DFT results

crystal & symmetry & case & measured & functional & remark & result \\
\hline
orthorhombic AgCNS & - & -1% biaxial strain in the (001) plane & unstrained AgCNS (C2/c): highest zone-centre phonon = 2150 cm⁻¹ (powder, Raman) & r2SCAN & without LO-TO splitting & maximum zone-center phonon frequency (no LO-TO splitting) 2177 cm⁻¹ \\
YMnCoGe2 & F222 & - & - & r2SCAN & - & calculated band gap 0.0 eV \\
CuSnAsTe & No. 160 & - & - & PET-MAD-S 1.6 (machine-learned potential) & without LO-TO splitting & maximum zone-center phonon frequency (no LO-TO splitting) 219 cm⁻¹ \\
InGa3As4 & Pm & - & - & HSE06 & - & ΔE$_f$ -0.4 eV/atom \\
Nb$_2$AgCl$_{12}$ & No. 2 & - & - & rVV10 & - & bulk elastic modulus 19 GPa \\
Fe$_2$PbO$_4$ spinel & - & - & - & PBEsol & not the ground state & magnetic moment per atom 1.3 Bohr magnetons per atom \\
TiWC2 & R3m & - & - & r2SCAN & - & lowest optical-branch frequency at the BZ center (negative for an imaginary mode) 202.7 cm⁻¹ \\
NiGaO3 & P63/mmc & - & - & HSE06 & without LO-TO splitting & maximum zone-center phonon frequency (no LO-TO splitting) 724 cm⁻¹ \\